Simulation summary

Task: estimate the DD-r2SCANH result for Li2ThSnSe4 in P2/m (-2% biaxial strain in the (001) plane).
Answer: calculated band gap 1.42 eV

Task: estimate the r2SCAN+D3(BJ) result for AlPOSe3 in P1.
Answer: calculated band gap 2.33 eV

Q: What does HISS give for Ti2PtNiAl2 in P-6m2?
A: The calculated band gap is 0.00 eV.

Task: estimate the CAM-B3LYP result for Hf2S3Se in Pm.
Answer: calculated band gap 4.18 eV

Q: What does DFT (PBEsol) give for MoSi in P213 (on the lattice of VSi)?
A: The calculated band gap is 0.00 eV.

Task: estimate the LDA+SOC result for FeIr3 in P4/mmm (+3.6% biaxial strain in the (110) plane).
Answer: calculated band gap 0.00 eV

Q: What does SOGGA give for BaSrIn2O6 in Fm-3m?
A: The calculated band gap is 0.00 eV.

Task: estimate the PBEsol0 result for AlB2N3 in I-4m2.
Answer: calculated band gap 5.20 eV

Task: estimate the HSE06 hybrid DFT result for Ti3GeO8 in P-4m2.
Answer: calculated band gap 3.59 eV

Task: estimate the r2SCAN+D3(BJ)-ATM+SOC result for Zr3AgZn2 in P4mm.
Answer: calculated band gap 0.00 eV

Q: What does HSE06 hybrid DFT give for Ba3Sc2Cu2O5S2 in I4/mmm (-2.25% uniaxial strain along [001])?
A: The calculated band gap is 2.96 eV.
When unstrained Ba3Sc2Cu2O5S2 (I4/mmm) is measured, the band gap is 3.27 eV (powder, diffuse reflectance).

Task: estimate the r2SCAN+SOC result for ZrTa2Si2 in P4/mbm.
Answer: calculated band gap 0.00 eV